Relaxed structures from a DFT study of Be on Ti's site in SrTiO3 (Pm-3m)

They can include metastable forms and reference structures, such as a clean host or a free molecule. Learned potentials proposed many of the starting structures, and made any amorphous part.

A periodic cell (BeO36Sr12Ti11, charge -1, net moment 1 μB), relaxed in DD-RSH-CAM with forces of up to 0.20 eV/Å left:
60
Lattice="3.9067 7.8133 3.9067 3.9067 3.9067 -7.8133 -3.9067 7.8133 -3.9067" pbc="T T T"
Sr 0.037 11.758 -11.67
O 1.896 11.559 -9.691
Sr 0.048 11.748 -7.854
O 2.097 5.915 -7.785
O 1.977 9.626 -7.811
O 2.117 13.814 -7.802
O 2.045 11.703 -5.98
Ti 1.805 5.89 -5.886
O 3.903 9.625 -5.862
Ti 1.925 9.751 -5.883
O 0.003 9.868 -5.898
O 0.013 13.604 -5.929
Ti 1.974 13.697 -5.907
O 3.903 17.467 -5.882
O 1.776 7.808 -5.804
Ti 5.852 9.74 -5.802
Ti -1.968 9.772 -5.832
O 5.763 11.676 -5.803
O 3.922 13.727 -5.752
O 1.876 15.607 -5.784
O 3.786 5.934 -5.636
O -2.056 9.709 -4.07
O 1.961 2.022 -3.982
O 2.009 5.788 -3.986
O -1.944 5.891 -3.941
Sr 3.92 7.835 -3.88
O 5.851 9.683 -3.925
O 1.928 9.839 -3.915
Sr -0.044 11.695 -3.892
Sr 3.868 11.696 -3.948
O 1.897 13.56 -3.916
Sr 3.884 15.664 -3.938
Sr -0.134 7.932 -3.803
O 5.898 11.698 -2.064
O 2.055 15.597 -2.079
O 1.87 3.915 -1.966
O 0.036 5.88 -2.001
O 1.982 7.807 -2.035
O 3.886 9.812 -1.963
O -1.806 11.705 -1.954
O 3.876 13.552 -2.019
Ti 1.903 13.689 -1.992
Ti -1.943 5.908 -1.949
Ti 1.96 5.854 -1.944
O -0.005 9.76 -1.938
Ti 1.915 9.79 -1.95
Ti 5.841 9.805 -1.922
O 1.877 11.707 -1.891
O 0.001 13.769 -1.941
Be -1.45 10.236 -1.506
Sr 0.061 3.905 0.016
O 1.972 5.87 -0.04
Sr -0.033 7.845 -0.035
Sr 3.891 7.807 -0.021
O 1.9 9.669 -0.005
Sr 3.891 11.713 0.008
Sr 0.097 11.811 0.097
O 3.893 9.642 1.837
Ti 1.978 9.764 1.942
O 2.033 11.633 1.863
